Simulation summary

* MnBr2, sheet, +1% biaxial strain in its plane: MACE-MPA-0 (machine-learned potential) (remark: without LO-TO splitting) highest-frequency Γ mode without LO–TO splitting 210 cm⁻¹
* TiSe2, ultrathin sheet, biaxially strained in plane by -3%: r2SCAN (remark: without LO-TO splitting) highest-frequency Γ mode without LO–TO splitting 332 cm⁻¹
* orthorhombic Co2MoTa [Cmmm], strained +1.2% in shear between [001] and [100]: PBEsol (remark: without LO-TO splitting) highest-frequency Γ mode without LO–TO splitting 265 cm⁻¹
* Fe2NiSn [Ama2]: PET-OMat-S (machine-learned potential) (remark: without LO-TO splitting) highest-frequency Γ mode without LO–TO splitting 267 cm⁻¹
* tetragonal Hf2CN [P4/mmm], -2.4% biaxial strain parallel to (001): PBEsol (remark: without LO-TO splitting) highest-frequency Γ mode without LO–TO splitting 616 cm⁻¹
* trigonal GaIn3Se3S [P3m1], at 4 GPa: r2SCAN+D3(BJ) (remark: without LO-TO splitting) highest-frequency Γ mode without LO–TO splitting 300 cm⁻¹
* ZrS2, ultrathin sheet: PBEsol (remark: without LO-TO splitting) highest-frequency Γ mode without LO–TO splitting 343 cm⁻¹
* Ga4AlSb5 [I-4]: MACE-MPA-0 (machine-learned potential) (remark: without LO-TO splitting) highest-frequency Γ mode without LO–TO splitting 281 cm⁻¹
* trigonal TlKI2 [P-3m1]: PBEsol (remark: without LO-TO splitting) highest-frequency Γ mode without LO–TO splitting 116 cm⁻¹
* monoclinic TiNi [P2_1/m], (010)-plane biaxial strain: -4.5%, cell clamped out of plane: PET-MAD-S 1.6 (machine-learned potential) (remark: without LO-TO splitting) highest-frequency Γ mode without LO–TO splitting 304 cm⁻¹
* cubic BN, +2.4% strain along [110], no Poisson relaxation: non-SCC DFTB (tight binding) (remark: without LO-TO splitting) highest-frequency Γ mode without LO–TO splitting 878 cm⁻¹; vs measured: unstrained BN (zinc blende, F-43m): highest zone-centre phonon 1055 cm⁻¹ (UV Raman)
* orthorhombic ZnMgSi4O10 [Amm2]: r2SCAN (remark: without LO-TO splitting) highest-frequency Γ mode without LO–TO splitting 920 cm⁻¹
* CuAu-ordered Ga2PAs, (001)-plane biaxial strain: +1%, cell clamped out of plane: PBE (remark: without LO-TO splitting) highest-frequency Γ mode without LO–TO splitting 323 cm⁻¹
* rhombohedral Ag4NaAs2 [R-3m]: SevenNet-0 (machine-learned potential) (remark: without LO-TO splitting) highest-frequency Γ mode without LO–TO splitting 145 cm⁻¹
* hexagonal InTe [P-6m2]: LDA (remark: without LO-TO splitting) highest-frequency Γ mode without LO–TO splitting 209 cm⁻¹
* cubic Ni2Si [Fm-3m]: SevenNet-l3i5 (machine-learned potential) (remark: without LO-TO splitting) highest-frequency Γ mode without LO–TO splitting 335 cm⁻¹